GGA-PBE predicts that NiCoMo4 [#166] (remark: doubtful) has a maximum local spin moment of 0.149 μ_B. GGA-PBEsol gives a sheet of NiO8Cl2 a maximum local spin moment of 1.578 μ_B. PBE0 gives neodymium oxybromide (NdOBr) [#67] (+1.5% uniaxial strain along [100], other dimensions held) a maximum local spin moment of 2.837 μ_B. GGA-PBEsol predicts that BaMn2As2 [I4/mmm] (+3% biaxial strain in the (110) plane, other dimensions held) has a maximum local spin moment of 3.242 μ_B, an E(ε) − E(0) of 13.95 meV atom⁻¹ and an average in-plane stress (tensile positive) of 3.352 GPa. In experiments on unstrained BaMn2As2 (tetragonal ThCr2Si2-type, I4/mmm), the ordered moment is 3.88 μB (for Mn, 10 K, neutron powder diffraction). optB86b-vdW predicts that VNa4SiF12 [#166] has a maximum local spin moment of 0.947 μ_B. r²SCAN gives Sn2NiBa2O7 [#1] a maximum local spin moment of 1.680 μ_B. PBE+U gives Li2NiV2O7 [P21] a maximum local spin moment of 1.790 μ_B. r²SCAN gives Ag5Cr2O6 [#162] a maximum local spin moment of 2.680 μ_B. PW91 gives HfV3O8 [Pm] a maximum local spin moment of 1.122 μ_B. PBE+U predicts that calcite-type chromium borate (spins ferromagnetic) has a maximum local spin moment of 2.940 μ_B. GGA-PBEsol gives spinel Rh2MnO4 (+6.75% shear strain between [001] and [110]) a maximum local spin moment of 4.185 μ_B. GGA-PBE gives manganese gallium selenide (MnGa2Se4) [#121] (-2.4% biaxial strain in the (001) plane) a maximum local spin moment of 4.065 μ_B, an E(ε) − E(0) of 7.272 meV atom⁻¹ and an average in-plane stress (tensile positive) of -1.845 GPa. Experiment gives unstrained MnGa2Se4 (I-4) an ordered moment of 4.8 μB (for Mn, neutron powder diffraction at 4.2 and 3 K). PBE+U gives cobalt carbonate (CoCO3) [#167] (+3% uniaxial strain along [0001]) a maximum local spin moment of 2.769 μ_B. rVV10 predicts that Ge2VSbS5 [P3m1] has a maximum local spin moment of 1.801 μ_B. r²SCAN predicts that Mg4V2O9 [P-3c1] has a maximum local spin moment of 0.000 μ_B. r²SCAN predicts that ZnMn5O8 [#216] has a maximum local spin moment of 4.410 μ_B.